Simulation summary

tetragonal Sb₂O₃ (P-42₁c, tetragonal); r2SCAN (remark: without LO-TO splitting); highest zone-center phonon frequency 713 cm⁻¹ [expt.: Sb2O3 (Pccn): highest zone-centre phonon 683 cm⁻¹ (by Raman scattering)]
orthorhombic SnGe₂Si₂ (Imm2, orthorhombic); r2SCAN; formation energy 0.09 eV per atom
AuCu4Pd (F-43m); PBEsol; density of states within about 0.2 eV of the Fermi level 0.440 states/eV per atom; shear modulus (Hill average) 55.86 GPa; Young's modulus (Hill average) 151.2 GPa; elastic constant C11 230.2 GPa; elastic constant C12 143.7 GPa; elastic constant C44 66.30 GPa
VAgGa2 (P4/mmm); HSE06 (remark: doubtful); mean Fermi velocity 4.807 10⁵ m/s
orthorhombic Cs₂PdClBr₃ (Amm2, orthorhombic); BLYP; volume 45.4 Å³ per atom
YRuZn (P-6m2); BEEF-vdW; formation energy -0.29 eV per atom
CsI2 (C2/m), -1% biaxial strain in the (100) plane; r2SCAN; lowest optical phonon at the zone centre (negative if imaginary) 14.86 cm⁻¹; mean electronic relative permittivity 4.130; long-wavelength refractive index (mean over directions) 2.032
SiGe (R-3m), +3% biaxial strain in the (11-20) plane, other dimensions held; PBEsol; lowest optical phonon at the zone centre (negative if imaginary) 56.51 cm⁻¹
orthorhombic Y₃NbN₄ (Cmmm, orthorhombic); r2SCAN; density 6.480 g/cm³; mean distance to the nearest neighbour 2.313 Å; lattice constant a 6.737 Å; lattice constant b 9.462 Å; lattice constant c 3.342 Å; mean distance from the Y site to its 6 nearest neighbours 2.405 Å
orthorhombic HfGeO₄ (Pmmm, orthorhombic); r2SCAN; bulk modulus 232 GPa [expt.: HfGeO4 (I41/a): bulk modulus 242 GPa]
trigonal V₂Fe (P-3m1, trigonal), under 2.5 GPa pressure; r2SCAN; lowest optical phonon at the zone centre (negative if imaginary) 253.1 cm⁻¹
Ca4GeS5 (I4); HISS+SOC; volume 22.8 Å³ per atom
rhombohedral Pb₄GeSe₂Te₃ (R3m, rhombohedral), in the unit cell of Pb₄SnSe₂Te₃; r2SCAN0; computed band gap 1.68 eV
K2MgCdSb2 (P-4m2); HSE06; computed smallest direct gap 1.066 eV
monoclinic AgBSeS (Cc, monoclinic); r2SCAN; volume 21.2 Å³ per atom
tetragonal IrNiSi (P4₂/mmc, tetragonal); MACE-MPA-0 (machine-learned potential); volume 13.8 Å³ per atom